Computed values

r²SCAN+SOC predicts that a neutral Au vacancy (site 2 of 5) in Au12AgZn3 (P4/mmm) (32-atom cell, from the pure elements) (remark: doubtful: it includes the strain energy of another functional's geometry) has a defect formation enthalpy ΔH_f of 0.50 eV.

r²SCAN+D3(BJ)-ATM predicts that tetragonal TiO2 (I4/m) has a calculated widest DOS gap near the Fermi level E_F of 2.089 eV and a calculated energy gap between occupied and unoccupied states of 2.089 eV. In experiments on TiO2 (anatase, I41/amd), the band gap is 3.2 eV.

GGA-PBEsol predicts that the (100) surface of Ca2Pd2In3 (C2/m) (9.5 Å film) has a calculated E_gap of 0.00 eV.

LDA gives orthorhombic K2MnSe2 (Ibam) (remark: not the ground state) a calculated widest DOS gap near the Fermi level E_F of 0.625 eV and a calculated energy gap between occupied and unoccupied states of 0.625 eV.

PET-OMat-S (machine-learned potential) gives the (110) surface of FeCo5 (P4/mmm) (6.9 Å film) a γ_surf of 2.60 J/m^2.

HSEsol predicts that the (0 1 0) face of orthorhombic In2Ga3PAs4 (Imm2) (film 10.2 angstroms in thickness) has an ionization potential (IP) of 5.39 eV.

r²SCAN-L gives tetragonal BaCa2LaNi (P4/mmm) a near-Fermi-level density of states (DOS, window half-width ≈ 0.4 eV) of 0.959 states/eV per atom.

r²SCAN predicts that a Cd-for-Sr substitution in orthorhombic SrCu2O3 (Cmmm) (1 of 6 replaced) has a near-Fermi-level density of states (DOS, window half-width ≈ 0.4 eV) of 0.305 states/eV per atom.

HSE06 gives the (0 1 0) face of monoclinic CaLaAgTe3 (P21/m) (film 4.3 angstroms in thickness) a calculated lowest direct bandgap of 2.553 eV.

HISS predicts that a Hg-for-Cd substitution (next to 4 Te) in rhombohedral Mg2Cd2SeTe3 (R3m) (1 of 8 replaced) has a calculated widest DOS gap near the Fermi level E_F of 1.723 eV and a calculated energy gap between occupied and unoccupied states of 1.723 eV.

HISS+SOC predicts that the (010) surface of CdZn2STe2 (Imm2) (12.8 Å film) has a calculated lowest direct bandgap of 2.094 eV.

LDA gives a 2D slab of monoclinic HfZr2Se3Te3 (Cm) (2 monolayers) a vacuum work function of 5.24 eV.

GGA-PBEsol predicts that a neutral I vacancy (4-fold site) in α-Cs2CdI4 (P21/m) (28-atom cell) has a total spin magnetic moment of the cell of 1 μ_B and a largest local spin magnetic moment μ_spin of 0.286 μ_B.

TM predicts that a Ta-for-W substitution (site 1 of 2) in orthorhombic SnW2MoS8 (Pmm2) (1 of 4 replaced) (remark: doubtful: it includes the strain energy of another functional's geometry) has a substitution energy E_sub of -1.08 eV.

r²SCAN predicts that Cl substituting for S (site 2 of 6) in a sheet of W4MoS6Te4 (1 in 18) (remark: doubtful: the run may have ended in a false, metastable or unconverged electronic or spin state) has a vacuum work function of 3.62 eV.

HSE06 predicts that the (1 1 0) face of cubic BaSrAgBi (F-43m) (film 11.5 angstroms in thickness) has an electron affinity χ of 2.70 eV.